{"compound": "Mg3ZnS4", "space_group": "P-43m", "method": "hybrid DFT (HSE06)", "calculated band gap [eV]": 4.1}
{"compound": "cubic NaLi₂P", "space_group": "Fm3̄m", "method": "DFT (r2SCAN)", "heat of formation [eV per atom]": -0.7}
{"compound": "hexagonal U₂B₂N", "space_group": "P6̄m2", "method": "DFT (r2SCAN)", "total magnetic moment per atom [μ_B/atom]": 0.6}
{"compound": "tetragonal Mn₂Zn₄As₂Te₃", "space_group": "I4̄m2", "method": "hybrid DFT (HSE06)", "calculated lowest direct bandgap [eV]": 1.36}
{"compound": "rhombohedral H₃B₇O₉", "space_group": "R3", "method": "DFT (PBE)", "total magnetic moment per atom [μ_B/atom]": 0.0}
{"compound": "Mn2Cu4GaAl", "space_group": "P4/mmm", "method": "DFT (r2SCAN)", "V/N [Å³/atom]": 13}
{"compound": "orthorhombic CsTiCl₄", "space_group": "Cmcm", "method": "r2SCAN linear response", "magnon bandwidth from linear-response theory [meV]": 54, "Curie-Weiss temperature from linear response [K]": -103, "linear-response magnon speed [km s⁻¹]": 29.8, "linear-response MFA antiferromagnetic transition temperature T_N [K]": 101}
{"compound": "orthorhombic RuRh₄Ga₂As", "space_group": "Pbam", "method": "DFT (r2SCAN)", "heat of formation [eV per atom]": -0.5}
{"compound": "cubic MgCuGa", "space_group": "F4̄3m", "method": "DFT (r2SCAN)", "volumetric mass density [g/cm³]": 5.03, "E_coh [eV per atom]": 2.90, "N(EF) [per eV per atom]": 0.38}
{"compound": "orthorhombic TlCuThSe₃", "space_group": "Cmcm", "method": "DFT (r2SCAN)", "calculated lowest direct bandgap [eV]": 2.09}
{"compound": "monoclinic Li₂BeO₂", "space_group": "P2₁/c", "method": "DFT (r2SCAN)", "V/N [Å³/atom]": 8}
{"compound": "orthorhombic Y₅Fe₂Te₂", "space_group": "Cmcm", "method": "DFT (r2SCAN)", "heat of formation [eV per atom]": -0.7}
{"compound": "monoclinic Fe₂HfBr₁₀", "space_group": "P2/c", "method": "r2SCAN+rVV10", "volumetric mass density [g/cm³]": 4.79, "energy relative to the most stable decomposition products [meV per atom]": 3, "E_coh [eV per atom]": 3.43}
{"compound": "tetragonal NaFeI₂F₂", "space_group": "I4₁22", "method": "r2SCAN+U", "maximum on-site magnetic moment [μ_B]": 3.66, "saturation magnetisation μ_0M_s [T]": 0.00, "energy change from FM to the most stable non-FM ordering [meV per magnetic atom]": -28}
{"compound": "Ca2ZnN2", "space_group": "I4/mmm", "system": "start: r²SCAN", "method": "GW (G0W0@r2SCAN)", "calculated band gap [eV]": 1.9, "expt.": "band gap 1.6 eV (crystalline Ca2ZnN2, powder)"}
{"compound": "tetragonal La₂YbSb₄", "space_group": "P4̄m2", "system": "U: 5, valence: 2", "method": "r2SCAN+U, with Yb²⁺ and U = 5 eV", "highest filled 4f level in r2SCAN+U [eV]": -0.5}